Calculated properties

We ran DFT (PBEsol) on ordered ZnSe0.25S0.75 (P-43m, cubic) and found that its lattice thermal conductivity at 300 K, averaged over x, y and z is 21.16 W m-1 K-1 and its isotopically pure lattice thermal conductivity κ_pure at 300 K, averaged over x, y and z is 22.57 W m-1 K-1. We ran DFT (r2SCAN) on RbZnAs (P-6m2, hexagonal) and found that its lattice thermal conductivity at 300 K, averaged over x, y and z is 3.931 W m-1 K-1, its lattice thermal conductivity perpendicular to the c axis at 300 K is 4.948 W m-1 K-1, its c-axis lattice thermal conductivity at 300 K is 1.897 W m-1 K-1 and its isotopically pure lattice thermal conductivity κ_pure at 300 K, averaged over x, y and z is 4.014 W m-1 K-1. We ran DFT (PBEsol) on Ca3CdF8 (Pm-3m) (remark: doubtful: two programs disagree under PBEsol) and found that its lattice thermal conductivity at 300 K, averaged over x, y and z is 4.609 W m-1 K-1 and its isotopically pure lattice thermal conductivity κ_pure at 300 K, averaged over x, y and z is 4.625 W m-1 K-1. We ran rev-vdW-DF2 on Sr2SCl2 (P-3m1) (remark: doubtful: two programs disagree under rev-vdW-DF2) and found that its lattice thermal conductivity at 300 K, averaged over x, y and z is 1.822 W m-1 K-1, its lattice thermal conductivity perpendicular to the c axis at 300 K is 2.040 W m-1 K-1, its c-axis lattice thermal conductivity at 300 K is 1.385 W m-1 K-1 and its isotopically pure lattice thermal conductivity κ_pure at 300 K, averaged over x, y and z is 1.829 W m-1 K-1. We ran PET-OMat-S (machine-learned potential) on ordered Mg0.75Zn0.25O (C2/m, monoclinic) (pressurized to 3 GPa) and found that its lattice thermal conductivity at 300 K, averaged over x, y and z is 12.77 W m-1 K-1 and its isotopically pure lattice thermal conductivity κ_pure at 300 K, averaged over x, y and z is 13.24 W m-1 K-1. When spinel ZnGa2O4 is calculated with DFT (PBEsol), the lattice thermal conductivity at 300 K, averaged over x, y and z is 23.03 W m-1 K-1 and the isotopically pure lattice thermal conductivity κ_pure at 300 K, averaged over x, y and z is 23.39 W m-1 K-1. As measured, it has a thermal conductivity of 19.46 W/(m K) (polycrystal, 295 K). We ran PET-MAD-S 1.6+D3(BJ) (machine-learned potential) on B4PAsSb2 (Amm2) (+1.5% biaxial strain in the (010) plane) and found that its lattice thermal conductivity at 300 K, averaged over x, y and z is 130.3 W m-1 K-1 and its isotopically pure lattice thermal conductivity κ_pure at 300 K, averaged over x, y and z is 151.1 W m-1 K-1. When Li2AlO2F (P-3m1, trigonal) is calculated with DFT (r2SCAN), the lattice thermal conductivity at 300 K, averaged over x, y and z is 17.16 W m-1 K-1, the lattice thermal conductivity perpendicular to the c axis at 300 K is 21.84 W m-1 K-1, the c-axis lattice thermal conductivity at 300 K is 7.796 W m-1 K-1 and the isotopically pure lattice thermal conductivity κ_pure at 300 K, averaged over x, y and z is 17.58 W m-1 K-1. We ran PET-MAD-S 1.6 (machine-learned potential) on GeSi5 (P3m1, trigonal) and found that its lattice thermal conductivity at 300 K, averaged over x, y and z is 70.22 W m-1 K-1, its lattice thermal conductivity perpendicular to the c axis at 300 K is 80.58 W m-1 K-1, its c-axis lattice thermal conductivity at 300 K is 49.52 W m-1 K-1 and its isotopically pure lattice thermal conductivity κ_pure at 300 K, averaged over x, y and z is 79.47 W m-1 K-1. When InN (F-43m) is calculated with PET-OMat-S (machine-learned potential), the lattice thermal conductivity at 300 K, averaged over x, y and z is 115.7 W m-1 K-1 and the isotopically pure lattice thermal conductivity κ_pure at 300 K, averaged over x, y and z is 117.5 W m-1 K-1. Measurements on InN (P63mc) find a thermal conductivity of 120 W/(m K) (295 K). When NaSbS2 (C2/c) is calculated with DFT (r2SCAN), the lattice thermal conductivity at 300 K, averaged over x, y and z is 1.479 W m-1 K-1 and the isotopically pure lattice thermal conductivity κ_pure at 300 K, averaged over x, y and z is 1.485 W m-1 K-1. When BaP (P-62m, hexagonal) is calculated with PET-MAD-S 1.6 (machine-learned potential), the lattice thermal conductivity at 300 K, averaged over x, y and z is 3.214 W m-1 K-1, the lattice thermal conductivity perpendicular to the c axis at 300 K is 3.103 W m-1 K-1, the c-axis lattice thermal conductivity at 300 K is 3.436 W m-1 K-1 and the isotopically pure lattice thermal conductivity κ_pure at 300 K, averaged over x, y and z is 3.225 W m-1 K-1. When HgZn5Se6 (C222, orthorhombic) is calculated with DFT (r2SCAN) (remark: doubtful), the lattice thermal conductivity at 300 K, averaged over x, y and z is 3.599 W m-1 K-1 and the isotopically pure lattice thermal conductivity κ_pure at 300 K, averaged over x, y and z is 3.679 W m-1 K-1. We ran PET-OMat-S (machine-learned potential) on rhombohedral BiAlO3 (R3c) and found that its lattice thermal conductivity at 300 K, averaged over x, y and z is 3.734 W m-1 K-1, its lattice thermal conductivity perpendicular to the c axis at 300 K is 3.263 W m-1 K-1, its c-axis lattice thermal conductivity at 300 K is 4.674 W m-1 K-1 and its isotopically pure lattice thermal conductivity κ_pure at 300 K, averaged over x, y and z is 3.734 W m-1 K-1. When ordered Si0.625Ge0.375 (P-43m, cubic) is calculated with DFT (PBEsol), the lattice thermal conductivity at 300 K, averaged over x, y and z is 74.69 W m-1 K-1 and the isotopically pure lattice thermal conductivity κ_pure at 300 K, averaged over x, y and z is 87.37 W m-1 K-1. We ran DFT (r2SCAN) on ordered LiMg0.5Cd0.5Sb (P-4m2, tetragonal) and found that its lattice thermal conductivity at 300 K, averaged over x, y and z is 3.625 W m-1 K-1, its lattice thermal conductivity perpendicular to the c axis at 300 K is 3.977 W m-1 K-1, its c-axis lattice thermal conductivity at 300 K is 2.923 W m-1 K-1 and its isotopically pure lattice thermal conductivity κ_pure at 300 K, averaged over x, y and z is 3.682 W m-1 K-1. When ordered MgS0.5Te0.5 (R3m, rhombohedral) is calculated with PET-OMat-S (machine-learned potential), the lattice thermal conductivity at 300 K, averaged over x, y and z is 8.444 W m-1 K-1, the lattice thermal conductivity perpendicular to the c axis at 300 K is 9.352 W m-1 K-1, the c-axis lattice thermal conductivity at 300 K is 6.628 W m-1 K-1 and the isotopically pure lattice thermal conductivity κ_pure at 300 K, averaged over x, y and z is 8.804 W m-1 K-1. When InGeSb (R-3m) is calculated with DFT (r2SCAN) (remark: doubtful: two programs disagree under PBEsol; metallic, and in good metals electrons carry most of the heat; the lattice part leaves out scattering by electrons, so may be too high), the lattice thermal conductivity at 300 K, averaged over x, y and z is 8.348 W m-1 K-1 and the c-axis lattice thermal conductivity at 300 K is 7.801 W m-1 K-1. We ran PET-OMat-S (machine-learned potential) on RbInTe2 (I4/mcm, tetragonal) and found that its lattice thermal conductivity at 300 K, averaged over x, y and z is 0.788 W m-1 K-1, its lattice thermal conductivity perpendicular to the c axis at 300 K is 0.374 W m-1 K-1, its c-axis lattice thermal conductivity at 300 K is 1.617 W m-1 K-1 and its isotopically pure lattice thermal conductivity κ_pure at 300 K, averaged over x, y and z is 0.793 W m-1 K-1. We ran DFT (r2SCAN) on ordered In0.75Ga0.25Bi (P-43m, cubic) (remark: doubtful: two programs disagree under PBEsol; metallic, and in good metals electrons carry most of the heat; the lattice part leaves out scattering by electrons, so may be too high) and found that its lattice thermal conductivity at 300 K, averaged over x, y and z is 5.918 W m-1 K-1 and its isotopically pure lattice thermal conductivity κ_pure at 300 K, averaged over x, y and z is 5.923 W m-1 K-1. When hexagonal CdSe is calculated with DFT (PBEsol), the lattice thermal conductivity at 300 K, averaged over x, y and z is 7.631 W m-1 K-1, the lattice thermal conductivity perpendicular to the c axis at 300 K is 7.316 W m-1 K-1, the c-axis lattice thermal conductivity at 300 K is 8.261 W m-1 K-1 and the isotopically pure lattice thermal conductivity κ_pure at 300 K, averaged over x, y and z is 7.835 W m-1 K-1. In experiments on it, the thermal conductivity is 9 W/(m K) (wurtzite, 300 K), the thermal conductivity is 6.2 W/(m K) (hexagonal, point group 6mm, single crystal, in the basal plane, 293 K) and the thermal conductivity is 6.9 W/(m K) (hexagonal, point group 6mm, single crystal, along c, 293 K). We ran DFT (r2SCAN) on CsNaCdSe2 (I-4m2, tetragonal) and found that its lattice thermal conductivity at 300 K, averaged over x, y and z is 0.955 W m-1 K-1, its lattice thermal conductivity perpendicular to the c axis at 300 K is 1.152 W m-1 K-1, its c-axis lattice thermal conductivity at 300 K is 0.559 W m-1 K-1 and its isotopically pure lattice thermal conductivity κ_pure at 300 K, averaged over x, y and z is 0.960 W m-1 K-1. When hexagonal BN is calculated with rev-vdW-DF2 (remark: doubtful: two programs disagree under rev-vdW-DF2), the lattice thermal conductivity at 300 K, averaged over x, y and z is 208.9 W m-1 K-1, the lattice thermal conductivity perpendicular to the c axis at 300 K is 310.7 W m-1 K-1, the c-axis lattice thermal conductivity at 300 K is 5.408 W m-1 K-1 and the isotopically pure lattice thermal conductivity κ_pure at 300 K, averaged over x, y and z is 259.3 W m-1 K-1. As measured, it has a thermal conductivity of 25.1 W/(m K) (hexagonal, ceramic), a thermal conductivity of 390 W/(m K) (polycrystal, in the basal plane, 295 K, steady state) and a thermal conductivity of 2.9 W/(m K) (hexagonal (α-BN), along c). When Mg3CaO4 (Cmmm) is calculated with PET-MAD-S 1.6 (machine-learned potential), the lattice thermal conductivity at 300 K, averaged over x, y and z is 14.71 W m-1 K-1 and the isotopically pure lattice thermal conductivity κ_pure at 300 K, averaged over x, y and z is 15.06 W m-1 K-1.